Calculated properties

Q: What does GW (G0W0@PBE) give for SrHgPI in Pmm2, #25?
A: The calculated bandgap energy is 1.98 eV.

Q: What does PBE give for LiBiO₃ in R3̄c, #167?
A: The V/N is 12.4 Å³/atom.

Task: estimate the GFN1-xTB (tight binding) result for CoNi₃GeSi₃ in Pm, #6 (+3% (010) biaxial strain) (remark: doubtful: it relaxed to a cell whose proportions differ from the given one's by over 8%).
Answer: V/N 13.4 Å³/atom

Task: estimate the Stillinger-Weber (force field) result for 10H-ZnS (+1.6% (0001) biaxial strain).
Answer: V/N 20.0 Å³/atom
In experiments on unstrained ZnS (10-layer polytype, P63mc), the volume is 19.76 Å³/atom (diffraction).

Task: estimate the r2SCAN result for IrCu4Al7 in Pmmm (remark: doubtful: it includes the strain energy of another functional's geometry).
Answer: formation energy per atom -0.21 eV atom⁻¹

Task: estimate the PBE result for LaMn₄C₄ in P4₂/n, #86.
Answer: formation energy per atom -0.03 eV atom⁻¹

Task: estimate the GW (G0W0@PBEsol) result for NaYAsBr in R3m, #160 (+1% (0001) biaxial strain).
Answer: calculated E_g^dir 3.088 eV

Q: What does PBE give for EuAl2Si2 in P-3m1 (+1% uniaxial strain along [0001])?
A: The net magnetization is 1.38 μB/atom.
As measured, unstrained EuAl2Si2 (P-3m1) has a saturation moment per atom of 1.4 μB (single crystal, in a saturating field, 2 K, SQUID magnetisation).